crystal	space group	method	volume [Å³/atom]	experimental value
C<sub>8</sub>H<sub>7</sub>ClO<sub>2</sub>	P2<sub>1</sub>/c	r²SCAN+rVV10	10.3	-
Nb6AlSn	Amm2	r²SCAN	18.1	-
magnesium zirconium molybdate (MgZrMo<sub>3</sub>O<sub>12</sub>)	Pna2<sub>1</sub>	r²SCAN	17.9	volume = 17.60 Å³/atom (298 K, diffraction)
Pt<sub>4</sub>CuZn<sub>5</sub>	P4/mmm	r²SCAN	13.8	-
Mg6Pd3Ag	P21/m	r²SCAN	17.2	-
CaMgPtGa	C2/m	r²SCAN	21.0	-
PbAc<sub>3</sub>Ga<sub>5</sub>O<sub>14</sub>	P321	r²SCAN	14.2	-
Cs3BaCd2Cl9	P-3m1	r²SCAN+rVV10	32.3	-
LiNiPdO<sub>4</sub>	Imma	r²SCAN+U	10.3	-
Sr<sub>6</sub>PtAg<sub>2</sub>	P2<sub>1</sub>/c	r²SCAN	39.1	-
NiTi<sub>3</sub>Sb<sub>2</sub>(PO<sub>4</sub>)<sub>6</sub>	R3	r²SCAN+U	13.2	-
ordered Hf<sub>2</sub>In<sub>0.5</sub>Al<sub>0.5</sub>C	P-3m1	r²SCAN	17.1	-
La<sub>4</sub>Ni<sub>2</sub>Ag<sub>3</sub>	P2/m	r²SCAN	24.3	-
Tl<sub>3</sub>MnCl<sub>5</sub>	I4/mcm	r²SCAN+U+rVV10	27.7	-
RaBi<sub>2</sub>O<sub>6</sub>	P-31m	r²SCAN	18.1	-
KAgZnCl5	C2/c	r²SCAN+rVV10	25.8	-